First-principles data

compound & space group & method & result & experimental value \\
\hline
Pt3Sc2Ti(103) & P4/mmm, tetragonal & DFT-PBEsol & work function φ 3.81 eV & - \\
Ti4RuAg & P4/mmm & DFT-r2SCAN & bulk modulus B_0 141 GPa & - \\
(NO2)8Ir(AsF6)7F6 & P-1 & r2SCAN+rVV10 & calculated density 3.43 g/cc; energy above the convex hull of competing phases 0 meV atom⁻¹; cohesive energy of the solid 3.59 eV per atom & - \\
orthorhombic LaInO3 & Pnma & r2SCAN+rVV10 & average volume per atom 13.9 Å3/atom & volume = 13.97 Å³/atom (295 K, diffraction) \\
HgBiSb & P3m1 & DFT-r2SCAN & net magnetization 0.00 μ_B/atom & - \\
MgHg2Cd2Te5 & I-4m2 & G0W0 from r2SCAN (with r2SCAN's spin-orbit coupling added) & theoretical lowest direct G₀W₀ quasiparticle gap including SOC 0.94 eV; lowest direct bandgap relative to the fundamental bandgap (one-shot GW with spin-orbit interaction) 0.00 eV & - \\
CdHf2Pt9 & P4/mmm, tetragonal & DFT-r2SCAN & average volume per atom 16.1 Å3/atom & - \\
CN2Zr6(131) & C2/m, monoclinic & DFT-r2SCAN & specific surface energy 1.74 J m-2 & - \\
Mg2S4Sn & Pnma, orthorhombic & r2SCAN+rVV10 & net magnetization 0.00 μ_B/atom & - \\
BaLiP & P63/mmc, hexagonal & DFT-r2SCAN & net magnetization 0.00 μ_B/atom & - \\
Bi2CaO6 & P-31m, trigonal & DFT-HSE06 & E_form -1.29 eV per atom & - \\
Lu2Mn2O7 & Fd-3m & DFT-r2SCAN & maximum local magnetic moment 2.57 μ_B; volume magnetization μ_0M 0.59 T; energy advantage of parallel spin alignment over the best alternative arrangement 1 meV per magnetic atom & saturation moment per atom = 0.4727 μB (powder, 5 K, magnetization versus field) \\
lanthanum rhodate & Cmcm, orthorhombic & DFT-r2SCAN & net magnetization 0.00 μ_B/atom & - \\
Ba6Sn2O & P21/c & r2SCAN+rVV10 & E_form -1.12 eV per atom & - \\
Nb2Te2Se & P21/m & r2SCAN+rVV10 & theoretical E_gap 0.00 eV & - \\
Li2CdSnSe4 & Pna21 & DFT-HSE06 & theoretical E_gap 2.51 eV & band gap = 2.2 eV (powder, diffuse reflectance) \\
YPtAs & P63/mmc & r2SCAN+rVV10 & E_form -1.38 eV per atom & - \\
CrB-type nickel monoboride(100) & - & DFT-r2SCAN & adsorption energy of the undissociated N2 molecule with the r²SCAN meta-GGA -0.75 eV & - \\
HoVO4 & I41/amd & r2SCAN+rVV10 & E_form -3.36 eV per atom & - \\
Ag2Ga2S3Se & C2, monoclinic & a fit to the RPA's screening (on r2SCAN's bands) & inverse screening length 1.25 Å⁻¹ & - \\
Ga4Zr5 & P63/mcm, hexagonal & DFT-r2SCAN & maximum local magnetic moment 0.22 μ_B; volume magnetization μ_0M 0.00 T; Fermi-level spin polarization magnitude 0.00 %; energy advantage of parallel spin alignment over the best alternative arrangement -7 meV per magnetic atom & - \\
Fe3Mn7 & P21, monoclinic & DFT-r2SCAN & bulk modulus B_0 81 GPa & - \\
Ba3GeO & Pnma, orthorhombic & r2SCAN+rVV10 & bulk modulus B_0 42 GPa & - \\
BaPt2SbSn(013) & P21/m, monoclinic & DFT-r2SCAN & work function φ 3.59 eV & - \\